Simulation summary

According to LDA, barium calcium bromide (BaCa2Br6) (space group #162) (uniaxial strain ε = +2.4% along [0001]) (remark: without LO-TO splitting) has a maximum zone-center phonon frequency (no LO-TO splitting) of 227 cm⁻¹.
According to r²SCAN, chalcopyrite silver aluminium sulfide (space group #122) (uniaxial strain ε = +2% along [001]) has a strain energy of 0.919 meV atom⁻¹ and a uniaxial stress σ (positive in tension) of 0.714 GPa.
According to PBEsol, Sn3SiO8 (space group R-3) has a reciprocal of the direction-averaged inverse hole effective mass of 2.203 m_e, a G_Hill of 116.4 GPa, an isotropic Young's modulus in the Voigt–Reuss–Hill (VRH) scheme of 299.5 GPa, an elastic stiffness constant C11 of 417.6 GPa and an elastic stiffness constant C12 of 175.3 GPa.
According to SOGGA, Sn4SiGe3 (space group Cm) has an atomic volume of 27.8 Å³/atom.
At the PET-OMat-S (machine-learned potential) level, rubidium gold chloride (Rb3AuCl2) (space group #139) shows a G_Hill of 6.10 GPa, an isotropic Young's modulus in the Voigt–Reuss–Hill (VRH) scheme of 15.44 GPa, an elastic stiffness constant C11 of 18.95 GPa, an elastic stiffness constant C12 of 10.63 GPa, an elastic stiffness constant C13 of 3.44 GPa and an elastic stiffness constant C33 of 25.75 GPa.
According to HSE06, Ga3B4P7 (space group #119) (under 3 GPa pressure) has a volume change of -2.237 %.
According to PET-OMat-S (machine-learned potential), tungsten niobium carbide (W3NbC4) (space group #187) has an elastic stiffness constant C44 of 209.0 GPa, a ν_VRH of 0.229, a longitudinal wave velocity of the polycrystalline aggregate of 7.030 km/s, an aggregate shear-wave velocity V_S of 4.168 km/s and a Θ_D (elastic) of 620.9 K.
At the PBEsol level, LiHTe (space group #40) (remark: without LO-TO splitting) shows a maximum zone-center phonon frequency (no LO-TO splitting) of 1967 cm⁻¹.
According to HSE06, vanadium aluminum carbide (V6Al2C) (space group #71) has an electronic DOS in a window of about ±0.2 eV centered on the Fermi energy of 0.302 states/eV per atom.
At the PBEsol level, NbVCu8 intermetallic (space group #65) shows an electronic DOS in a window of about ±0.2 eV centered on the Fermi energy of 0.559 states/eV per atom, a G_Hill of 61.63 GPa, an isotropic Young's modulus in the Voigt–Reuss–Hill (VRH) scheme of 165.2 GPa, a ν_VRH of 0.340, a longitudinal wave velocity of the polycrystalline aggregate of 5.335 km/s and an aggregate shear-wave velocity V_S of 2.625 km/s.
At the r2SCAN+D3(BJ)-ATM level, francium osmium fluoride (FrOsF6) (space group #166) (biaxial ε_∥ = +1%, (10-10) plane) shows a theoretical energy gap of 2.15 eV.
At the LDA level, BaPdLi2 intermetallic (space group #166) (remark: without LO-TO splitting) shows a maximum zone-center phonon frequency (no LO-TO splitting) of 426 cm⁻¹.
According to BEEF-vdW, Ag2AlGaS2Te2 (space group P1) has a reciprocal of the direction-averaged inverse hole effective mass of 0.305 m_e and an energy relative to the composition-weighted average of AgAlSTe and AgGaSTe in their Cc forms of 0.764 meV atom⁻¹.
At the PBEsol level, ordered Sc0.875Ga0.125N (space group #65) shows a theoretical energy gap of 0.19 eV.
At the PBEsol level, cesium silver iodide (Cs2AgI) (space group #160) shows an electron effective mass m* of 0.36 m_e.
At the rigid-ion Morse (force field) level, high-pressure clinoenstatite (magnesium metasilicate) (space group #15) (under 2 GPa pressure) (remark: without LO-TO splitting) shows a maximum zone-center phonon frequency (no LO-TO splitting) of 945 cm⁻¹. When MgSiO3 (R-3) at ambient pressure is measured, the highest zone-centre phonon is 802 cm⁻¹ (powder, 293 K, Raman spectroscopy).